DFT results

| compound | space group | case | lab value | functional | remark | result |
|---|---|---|---|---|---|---|
| CaGeSe2 | Fd-3m | - | - | DFT (LDA) | - | computed band gap 1.72 eV |
| Mg5AgIn | P4/mmm | - | - | MACE-MPA-0 (machine-learned potential) | - | volume 22.6 Å³/atom |
| CoNiIn2 | P3m1 | on the lattice of AgNiIn2 | - | rSCAN | doubtful | mean Fermi velocity 3.778 10⁵ m/s |
| Ca3Sc2O6 | I4/mmm | - | - | MACE-MPA-0 (machine-learned potential) | without LO-TO splitting | highest zone-center phonon frequency 710 cm-1 |
| NiAs-type MoN | P63/mmc | +3.6% shear strain between [11-20] and [1-100] | - | DFT-r2SCAN | - | density of states within about 0.2 eV of the Fermi level 0.461 states/eV per atom; mean Fermi velocity 7.036 10⁵ m/s; energy relative to the unstrained cell 7.243 meV/atom; shear stress 6.671 GPa |
| cubic TiAg | Pm-3m, No. 221 | - | - | rev-vdW-DF2 | - | bulk modulus 117 GPa |
| trigonal KNaPH | P3m1, No. 156 | uniaxial [11-20] strain of +3%, laterally clamped | - | BEEF-vdW | - | mean electron effective mass 0.25 m_e |
| rhombohedral TiSnPtTe6 | R3, No. 146 | - | - | DFT-r2SCAN | - | computed band gap 0.00 eV |
| wakefieldite (yttrium vanadate) | - | (100) plane strained biaxially by -1% | unstrained YVO4 (I41/amd): density = 4.22 g/cm³ (298 K); unstrained YVO4 (zircon, I41/amd): a = 7.12, c = 6.29 Å | DFT-HSE06 | - | lattice constant c 6.207 Å; density 4.320 g/cm³; mean distance to the nearest neighbour 1.791 Å; shortest distance from V to its first shell of neighbours 1.693 Å; longest distance from V to its first shell of neighbours 1.695 Å; strain normal to the (100) plane 0.553 % |
| Zr4RuAu | P4/mmm | - | - | DFT-PBEsol | - | density of states within about 0.2 eV of the Fermi level 0.615 states/eV per atom |
| rhombohedral LaCo12B6 | R-3m, No. 166 | - | - | DFT (LDA) | - | computed band gap 0.00 eV |
| tetragonal Cr5B3 | I4/mcm, No. 140 | (001) plane strained biaxially by -1.5% | unstrained Cr5B3 (I4/mcm): volume = 9.18 Å³/atom (diffraction) | SCAN+rVV10 | - | volume 8.7 Å³/atom |
| rhombohedral InAlO3 | R3c, No. 161 | (10-10) plane strained biaxially by -3% | - | DFT-r2SCAN | - | static dielectric constant 13.3 |
| C14H4S12 | P-1 | +3% uniaxial strain along [010] | - | rVV10 | - | energy relative to the unstrained cell 0.932 meV/atom; uniaxial stress, positive in tension 0.577 GPa |
| rhombohedral Zr2IrCo3 | R-3m, No. 166 | - | - | PET-OMat-S (machine-learned potential) | - | shear modulus (Hill average) 82.65 GPa; Young's modulus (Hill average) 215.0 GPa; elastic constant C11 297.9 GPa; elastic constant C12 124.1 GPa; elastic constant C13 126.5 GPa; elastic constant C33 269.7 GPa |
| cubic barium metatitanate | Pm-3m, No. 221 | shear strain of +3% between the [001] and [110] directions | unstrained BaTiO3 (Pm-3m): band gap = 3.41 eV (thermal gap from high-temperature equilibrium conductivity (above 600 C), conductivity minimum vs PO2) | GW (G₀W₀@PBE) | - | computed band gap 2.95 eV |
| cubic LiBa2O6Br | Fm-3m, No. 225 | - | - | DFT-PBEsol | - | lowest optical phonon at the zone centre (negative if imaginary) 125.2 cm⁻¹; birefringence (extraordinary less ordinary index) 0.000 |
| trigonal AlInSi2O6 | P312, No. 149 | - | - | MACE-MPA-0+D3(BJ) (machine-learned potential) | without LO-TO splitting | highest zone-center phonon frequency 809 cm-1 |
| orthorhombic Y2Ru3RhB4C2 | C222, No. 21 | - | - | DFT (LDA) | doubtful: the average over energy may be far from the value at the Fermi level itself, and can even change the other way | density of states within about 0.4 eV of the Fermi level 0.695 states/eV per atom |
| rhombohedral WAl5 | R32, No. 155 | - | - | DFT-PBEsol | - | formation energy -0.15 eV/atom |
| trigonal Ta3WSi2C6 | P3m1, No. 156 | - | - | DFT-PBEsol | - | density of states within about 0.4 eV of the Fermi level 0.388 states/eV per atom |
| Zr2AgNi3In2 | P-4m2 | -1.5% uniaxial strain along [001] | - | DFT-PBEsol | - | computed band gap 0.00 eV |
| monoclinic SrTi3O7 | P21/m, No. 11 | -2% uniaxial deformation along [100] | - | MACE-MPA-0 (machine-learned potential) | - | volume 12.5 Å³/atom |
| tetragonal LiLaRu2O6 | P4/mmm, No. 123 | - | - | DFT-PBEsol | - | computed band gap 0.00 eV |
| AgRbK2Cl4 | P2/m | - | - | PET-MAD-S 1.6 (machine-learned potential) | - | formation energy -1.81 eV/atom |
| tetragonal MgSn3O4 | P4mm, No. 99 | - | - | DFT (LDA) | - | hole mass (harmonic mean over directions) 0.925 m_e |
| Mn6NiBi2 | P-62m | - | - | r²SCAN+rVV10 | doubtful | net magnetic moment 0.05 μB/atom |
| monoclinic HfZrB | C2/m, No. 12 | - | - | DFT-PBEsol | - | density of states within about 0.4 eV of the Fermi level 0.596 states/eV per atom; energy relative to the P2/m order 0.075 meV/atom |
| Sn2SeTe | P4/mmm | - | - | DFT-PBEsol | - | volume 28.9 Å³/atom |
| monoclinic ordered Y2Se0.5Te2.5 | C2/m, No. 12 | at the lattice parameters of Y4STe5 | - | optB88-vdW | - | density of states within about 0.2 eV of the Fermi level 0.181 states/eV per atom |
| monoclinic yttrium disilicide (YSi2) | C2/m, No. 12 | - | - | DFT-r2SCAN | - | formation energy -0.60 eV/atom |
| monoclinic KOsOCl4 | C2/m, No. 12 | -1.6% uniaxial deformation along [010] | - | r²SCAN+D3(BJ) | - | volume 21.9 Å³/atom |